Computed values

crystal  space group  system  expt.  method  remark  result
Ag2HfTeO6  R3  -  -  TPSS  -  average volume per atom 14.1 Å³ per atom
La2SiO5  C2/c  +3% biaxial strain in the (001) plane, other dimensions held  -  DFT (PBEsol)  -  ΔE vs. the undeformed cell 18.23 meV/atom; average in-plane normal stress (+ tensile, − compressive) 5.951 GPa
ordered Ta3Te1.5S0.5  Amm2  6 GPa  -  vdW-DF  -  density of states within about 0.2 eV of the Fermi energy 0.604 states/eV per atom
C15H10O2  P-1  at 0.5 GPa  -  rVV10  doubtful: the cell isn't fully relaxed  lowest q = 0 optical phonon frequency ν_opt (minus sign if imaginary) 37.34 cm⁻¹
PdCu5  P-62m  -  -  BLYP  -  theoretical energy gap 0.00 eV
CaAl2O4  P2_1/m  -  CaAl2O4 (P21/c): volume = 12.76 Å³/atom (diffraction)  DFT (PBEsol)  -  average volume per atom 10.3 Å³ per atom
Al2TaNbO8  Cm  (100)-plane biaxial strain: -3%  -  r2SCAN meta-GGA  -  ΔE vs. the undeformed cell 25.30 meV/atom; average in-plane normal stress (+ tensile, − compressive) -11.45 GPa
ZnMn2CrO6  R3  (0001)-plane biaxial strain: +0.75%  -  r2SCAN meta-GGA  -  strain component in the direction normal to (0001) -0.733 %
Sc6S2OSe6  Imm2  (001)-plane biaxial strain: -2.4%  -  DFT (PBEsol)  -  average volume per atom 29.1 Å³ per atom
V2Co3  Cmcm  -  -  r2SCAN meta-GGA  -  elastic Debye temperature θ_D 430.5 K
Y2Ir2Co  Immm  -  -  DFT (PBEsol)  -  a 4.096 Å; b-axis lattice constant 5.464 Å; lattice parameter c 8.369 Å; calculated density 11.02 g/cm3; ⟨d_NN⟩ 2.635 Å; shortest Y nearest-neighbour distance 2.871 Å
La2LuSn2  Immm  -  -  DFT (PBEsol)  -  average volume per atom 30.3 Å³ per atom